Calculated properties

Formula  Symmetry  Theory  Atomic volume [Å3/atom]  expt.
CdZn3Se3Te  P3m1  WC  25.0  -
In$_5$GaAl$_2$O$_{12}$  P1, no. 1  PBEsol  11.5  -
Hf$_5$In  P$\bar{6}$2m, no. 189  r2SCAN  22.0  -
V  Im$\bar{3}$m, no. 229  vdW-DF3-opt1  13.0  volume 13.83 Å³/atom (298 K, diffraction)